Computed values

With r2SCAN, we obtain for Rh4Co3Ge (space group I4/mmm) a cell volume per atom of 13.1 Å3/atom.
Calculations on TmAgSe2 (space group Pnma) with an optimally tuned hybrid (PBE-based) (remark: 4f levels left out) yield an excess of the minimum direct energy gap over E_g as predicted by the optimally tuned hybrid of 0.00 eV, a tuned percentage of short-range HF exchange of 37.2 % and a spread Ω of the Wannier function used in the optimal tuning of 2.48 Å².
With r2SCAN, we obtain for Hf3Si2N6 (space group P63/mmc) a shear modulus of 171 GPa and a Young's modulus of 424 GPa.
With r2SCAN+U, we obtain for PbCu7W8O32 (space group C2) a density of 7.98 g/cc and a ΔE vs. competing phases of 36 meV atom⁻¹.
Calculations on ordered Na0.5Li0.5F (space group Pnma) with r2SCAN yield a heat of formation of -3.02 eV per atom.
Experimentally, Sr2YTaO6 (P21/c) has a volume of 14.04 Å³/atom (293 K, diffraction). Calculations on Sr2YTaO6 (strontium yttrium tantalate) (space group Fm-3m) with r2SCANh yield a cell volume per atom of 14.4 Å3/atom.
Calculations on HfNa2GeO5 (space group Cmc2_1) with r2SCAN yield an ε_elec from r2SCAN of 3.23.
Calculations on the (001) surface of AcSnGe (space group Imma) with r2SCAN yield a surface energy of 0.57 J/m2.